Calculated properties

tetragonal Cs2AlF5 (dicesium pentafluoroaluminate) (No. 123) was studied in PET-MAD-S 1.6 (machine-learned potential), where its bulk modulus equals 32 GPa.
Within r²SCAN, cubic Ti6PdAu (No. 200) is found to have a bulk modulus of 148 GPa.
Within HSE06, trigonal ZrTiNbN3 (No. 156) is found to have a bulk modulus of 303 GPa.
orthorhombic Y3GaSe2 (No. 71) was studied in HSE06, where its bulk modulus equals 72 GPa.
orthorhombic ordered In0.2Ga0.8P (No. 44) was studied in PBEsol, where its bulk modulus equals 80 GPa.
orthorhombic La2PtGa3 (No. 44) was studied in PBEsol, where its bulk modulus equals 83 GPa.
Within PBEsol, theta-Al2Cu (I4/mcm) is found to have a bulk modulus of 108 GPa. In the lab, it shows a bulk modulus of 113.4 GPa (4.2 K, ultrasonic pulse-echo).
Within PBEsol, orthorhombic SrPb4S5 (No. 71) is found to have a bulk modulus of 59 GPa.
Ca2HgI4 (R-3m) was studied in rVV10, where its bulk modulus equals 14 GPa.
rhombohedral Sr3CdC4N8 (No. 166) was studied in PBEsol, where its bulk modulus equals 68 GPa.
Within PBEsol, tetragonal SrLa2Hg3 (No. 123) is found to have a bulk modulus of 47 GPa.
Ga3BN4 (P-43m) was studied in PBEsol, where its bulk modulus equals 224 GPa.
Within PBEsol, rhombohedral CsTaO3 (cesium metatantalate) (No. 148) is found to have a bulk modulus of 55 GPa.
monoclinic Zr2CrMnFe2 (No. 12) was studied in PBEsol, where its bulk modulus equals 179 GPa.
Pb2SbBr (R-3m) was studied in PET-OMAD-S (machine-learned potential), where its bulk modulus equals 41 GPa.
cubic LiYPdSi (No. 216) was studied in BEEF-vdW, where its bulk modulus equals 93 GPa.